First-principles data

crystal, symmetry, system, method, remark, result, observed
ilmenite SnCdO3, -, "(11-20) surface plane, t_film = 11.0 Å", PBEsol, -, surface formation energy 1.21 J/m^2, -
Hf2SeS3, -, sheet, PBE, -, average nearest-neighbor distance ⟨dNN⟩ 2.578 angstrom; geometric thickness (center to center of the outermost atoms) 3.276 angstrom; unit cell dimension a 7.361 angstrom; average nearest-neighbor distance around Hf (CN = 6) 2.590 angstrom, -
Ag2CuSn intermetallic, Pmn21, -, PET-OMat-S (machine-learned potential), -, mean atomic volume 17.8 A^3/atom, -
RhPd2 intermetallic, P-3m1, "(0001) surface plane, t_film = 13.5 Å", PBE, -, average nearest-neighbor distance ⟨dNN⟩ 2.734 angstrom; slab thickness between the outermost nuclei 11.19 angstrom; min. internuclear distance 2.729 angstrom, -
α-SnO, -, "sheet, layer count 3", revPBE+D3, -, computed lowest direct bandgap 1.880 eV, bulk SnO (P4/nmm): smallest direct gap 2.27 eV
lonsdaleite (C), P63/mmc, "(10-11) surface, 6.8 Å film, hydrogen-capped", non-SCC DFTB+LJ (tight binding), -, computed lowest direct bandgap 8.324 eV, bulk C (Fd-3m): smallest direct gap 7.3 eV (ultraviolet reflectance with Kramers-Kronig analysis)
ZnIn2 intermetallic, I4/mcm, -, PBE, without LO-TO splitting, highest-frequency Γ mode without LO–TO splitting 145 cm⁻¹, -
TaSiC2, P3m1, "neutral vacancy on the silicon sublattice, relative to the pure elements, supercell of 36 atoms", r2SCAN, -, E_form 3.02 eV, -
AlB2-type VB2, -, "manganese incorporated on the vanadium sublattice, 1/8 substitution", LDA, -, N(E) within ~0.4 eV of EF 0.459 states/eV per atom; spin polarization P close to the Fermi level 7.22 %; net spin magnetic moment per cell 1.487 μ_B; highest spin magnetic moment among all atomic sites 1.471 μ_B, -
LiAg intermetallic, R-3m, -, PBE, -, compression modulus 42 GPa, -
zirconium tin oxide (ZrSnO4), I41/amd, "(001) surface plane, t_film = 3.4 Å", PBEsol, -, EA 5.57 eV, -
Ga5AlAs6, R3, "S substituting for As (site 3 of 4), 1 in 12", PBEsol+D3, -, computed energy gap between occupied and unoccupied states 0.000 eV, -
HfGeSi4N8, F-43m, "oxygen incorporated on the nitrogen sublattice (next to 1 Hf and 3 Si), 12.5% O substitution", PBE, -, computed maximum bandgap in the neighbourhood of the Fermi energy 2.022 eV; computed energy gap between occupied and unoccupied states 0.000 eV, -
aluminum arsenide (AlAs), -, "(10-10) film, approximately 14 Å thick, with N on the outermost As sites", PBEsol, -, EA 3.93 eV, -
Ga3PAsSb, Imm2, "neutral Sb vacancy, 30-atom cell, from the pure elements", PBEsol, -, E_form 1.68 eV, -
cobalt titanium fluoride (CoTiF6), Fm-3m, -, PBEsol, not the ground state, N(E) within ~0.4 eV of EF 0.483 states/eV per atom; spin polarization P close to the Fermi level -100 %; highest spin magnetic moment among all atomic sites 2.580 μ_B, -
stishovite (SiO2), P42/mnm, "(100) surface plane, t_film = 6.4 Å", PBE, -, average nearest-neighbor distance ⟨dNN⟩ 1.738 angstrom; slab thickness between the outermost nuclei 6.018 angstrom; min. internuclear distance 1.698 angstrom, -
Li6SbBi, R-3m, "neutral Sb vacancy, under -0.5% of biaxial strain in the (0001) plane ({111} on the underlying cubic axes), 32-atom cell, from the pure elements", PBE+D3, doubtful: it includes the strain energy of another functional's geometry, E_form 3.67 eV, -
Sn2SSe3, Pm, "sheet, layer count 2", HSE06@PBE, doubtful, ionization energy 6.54 eV, -
WNbSe2Te2, P3m1, "indium incorporated on the tungsten sublattice, 1/4 substitution", PBE, doubtful: it includes the strain energy of another functional's geometry, energy of substitution 2.39 eV, -
MnP-type PdGe, -, "(001) surface plane, t_film = 12.7 Å", LDA, -, WF 4.76 eV, -
In6As5Sb, P3m1, -, r2SCAN, -, formation energy per atom -0.34 eV/atom, -
hafnium oxide (HfO2), -, "(100) film, around 12 Å in thickness", LDA, -, EA 4.00 eV, -
MnFeCo intermetallic, I4mm, "(100) surface plane, t_film = 5.6 Å", r2SCAN, doubtful: it includes the strain energy of another functional's geometry, surface formation energy 2.17 J/m^2, -
PdAu, R-3m, under -0.5% of biaxial strain in the (0001) plane ({111} on the underlying cubic axes), PBEsol, doubtful, N(E) within ~0.4 eV of EF 0.654 states/eV per atom, -
molybdenum tungsten silicide (MoWSi4), Cmmm, -, r2SCAN, -, N(E) within ~0.4 eV of EF 0.095 states/eV per atom, -
CaCo2As2, I4/mmm, "(101) surface, 11.0 Å film", LDA, -, magnetic moment per atom 0.00 μ_B/atom, -
WHfCN, P3m1, "neutral carbon antisite on the nitrogen site, relative to the pure elements, supercell of 36 atoms", PET-OMat-S (machine-learned potential), -, E_form 1.76 eV, -
BaTaS3, P63/mmc, "(10-10) surface, 18.0 Å film", PBEsol, -, WF 2.97 eV, -
HfSn3C4, P-43m, -, GLLB-SC, -, mh* (harmonic average over directions) 0.891 mₑ, -
PbSbAsO6, P312, "(11-20) surface plane, t_film = 10.3 Å", PBEsol, -, ionization energy 7.19 eV, -
sodium lithium titanium selenide (NaLi3TiSe4), P-43m, -, LDA, -, mh* (harmonic average over directions) 1.379 mₑ, -